{"compound": "Mo3Co4Sn2", "space_group": "P-3m1, No. 164", "method": "GGA-PBEsol", "density ρ [g/cm3]": 10.05, "average distance from each atom to its closest neighbor [Å]": 2.594, "lattice parameter along the a axis [Å]": 4.262, "lattice parameter c [Å]": 7.994, "⟨dNN⟩ (Mo site, 14-fold coordination) [Å]": 2.807}
{"compound": "Li3PO4", "space_group": "I-42m, No. 121", "method": "r²SCAN", "density ρ [g/cm3]": 2.533, "average distance from each atom to its closest neighbor [Å]": 1.697, "lattice parameter along the a axis [Å]": 4.314, "lattice parameter c [Å]": 8.158, "⟨dNN⟩ (Li site, 4-fold coordination) [Å]": 1.951, "expt.": "Li3PO4 (lithiophosphate, Pmn21): density = 2.46 g/cm³ (measured specific gravity)"}
{"compound": "MgSc2Se2Te2", "space_group": "C2, No. 5", "method": "HSE", "density ρ [g/cm3]": 3.724, "average distance from each atom to its closest neighbor [Å]": 2.638, "lattice parameter along the a axis [Å]": 8.627, "unit-cell parameter b [Å]": 12.21, "lattice parameter c [Å]": 6.139, "conventional-cell β [°]": 133.3}
{"compound": "NdVO3", "space_group": "Pm-3m, No. 221", "method": "GGA-PBEsol", "density ρ [g/cm3]": 7.334, "average distance from each atom to its closest neighbor [Å]": 2.060, "lattice parameter along the a axis [Å]": 3.804, "⟨dNN⟩ (Nd site, 12-fold coordination) [Å]": 2.690, "expt.": "a = 3.89 Å (diffraction); NdVO3 (perovskite, Pnma): density = 6.868 g/cm³ (from unit-cell volume)"}
{"compound": "In3Ga4N4As3", "space_group": "R3m, No. 160", "method": "r²SCAN", "density ρ [g/cm3]": 6.002, "average distance from each atom to its closest neighbor [Å]": 2.159, "lattice parameter along the a axis [Å]": 3.670, "lattice parameter c [Å]": 64.35, "⟨dNN⟩ (N site, 4-fold coordination) [Å]": 2.163}
{"compound": "PtCo4", "space_group": "I4/m, No. 87", "method": "GGA-PBEsol", "density ρ [g/cm3]": 12.53, "average distance from each atom to its closest neighbor [Å]": 2.447, "lattice parameter along the a axis [Å]": 5.652, "lattice parameter c [Å]": 3.576, "⟨dNN⟩ (Pt site, 12-fold coordination) [Å]": 2.545}
{"compound": "Hf4InAl", "space_group": "Cmmm, No. 65", "method": "r²SCAN", "density ρ [g/cm3]": 11.30, "average distance from each atom to its closest neighbor [Å]": 2.990, "lattice parameter along the a axis [Å]": 4.829, "unit-cell parameter b [Å]": 10.79, "lattice parameter c [Å]": 4.826, "⟨dNN⟩ (Al site, 14-fold coordination) [Å]": 3.202}
{"compound": "MgZrCd", "space_group": "P4/nmm", "method": "r²SCAN", "density ρ [g/cm3]": 5.820, "average distance from each atom to its closest neighbor [Å]": 3.038, "lattice parameter along the a axis [Å]": 3.204, "lattice parameter c [Å]": 12.67, "⟨dNN⟩ (Cd site, 12-fold coordination) [Å]": 3.112}